First-principles data

PET-OMat-S+D3(BJ) (machine-learned potential) run on SnAsSe (Pnna, no. 52) finished: energy of formation = -0.16 eV/atom
HSE06 run on BaMgIn3 (I-4m2, no. 119) finished: density of states within about 0.2 eV of the Fermi level = 0.270 states/eV per atom
HSE06 run on Ru4GeSi (P4/mmm, no. 123) finished: energy of formation = 0.06 eV/atom
HSE06 run on Ga2AlSbAs2 (C222, no. 21) finished: volume = 20.1 Å³/atom
HSE06 run on CaC2-type barium peroxide, uniaxial [110] strain of +0.75% finished: calculated band gap = 3.78 eV
r²SCAN+SOC run on SrMgZn2Ga (Imm2) finished: density of states within about 0.2 eV of the Fermi level = 0.524 states/eV per atom
PET-OMat-S (machine-learned potential) run on Pt9Al2Sn (P-3m1, no. 164) finished: energy of formation = -0.58 eV/atom
r²SCAN+D3(BJ) run on TiPt2S2Se4 (Cm) finished: lowest optical phonon at the zone centre (negative if imaginary) = 52.11 cm⁻¹
PBEsol run on LaCo2B2 (I4/mmm, no. 139), pressure: 6 GPa finished: calculated band gap = 0.00 eV; vs experimental value: LaCo2B2 (I4/mmm) at ambient pressure: band gap = 0 eV (metallic, no gap)
r²SCAN+rVV10 run on Ni2Te (Cmcm) finished: volume = 17.3 Å³/atom
LDA run on davemaoite (calcium metasilicate) (Pm-3m, no. 221), +2% uniaxial deformation along [001], cell otherwise fixed finished: energy relative to the unstrained cell = 4.261 meV/atom, uniaxial stress, positive in tension = 7.474 GPa
PET-OMat-S (machine-learned potential) run on Er2PdAg (P4/mmm) finished: elastic constant C44 = 34.77 GPa, Poisson's ratio (Hill average) = 0.338, longitudinal speed of sound in a polycrystal = 3.347 km/s, transverse speed of sound in a polycrystal = 1.655 km/s, elastic Debye temperature = 196.7 K
WC run on LiBa2NbO6 (Fm-3m, no. 225) (remark: doubtful: a missing or small moment may come from starting with too little spin, or none) finished: density of states within about 0.2 eV of the Fermi level = 1.236 states/eV per atom
HSE06 run on Ta2GaB (P63/mmc, no. 194) finished: calculated band gap = 0.00 eV
HSE06 run on Al3NP2 (P3m1) finished: volume = 16.8 Å³/atom
MS0 run on beta-NaFeO2-type magnesium silicon nitride, under biaxial strain of +1.6% in the (001) plane finished: volume = 10.8 Å³/atom
MACE-MPA-0 (machine-learned potential) run on Y4SbS3 (Cmmm) finished: bulk modulus = 78 GPa
r2SCAN run on AlB5P5As (Pm, no. 6) finished: lattice constant a = 5.840 Å, lattice constant b = 3.323 Å, lattice constant c = 8.264 Å, density = 3.218 g/cm³, mean distance to the nearest neighbour = 2.013 Å, β of the conventional cell = 90.21 °
SevenNet-0 (machine-learned potential) run on Ca6MgCd3In2 (I4mm, no. 107) finished: shear modulus (Hill average) = 11.27 GPa, Young's modulus (Hill average) = 30.09 GPa, elastic constant C11 = 47.77 GPa, elastic constant C12 = 18.04 GPa, elastic constant C13 = 25.12 GPa, elastic constant C33 = 40.26 GPa
HSE06 run on Mg2ZnSeTe2 (I-4m2, no. 119) finished: volume = 29.6 Å³/atom
HSE06 run on Zr2VIn (P4/mmm, no. 123) finished: volume = 20.2 Å³/atom
SevenNet-0+D3(BJ) (machine-learned potential) run on PbCd3SeS3 (Cm, no. 8) finished: energy of formation = -0.58 eV/atom
r2SCAN run on VCrB4 (Pmmm) finished: net moment = 0.28 μB/atom
LDA run on AuAlS2 (I-42d, no. 122) finished: calculated band gap = 0.76 eV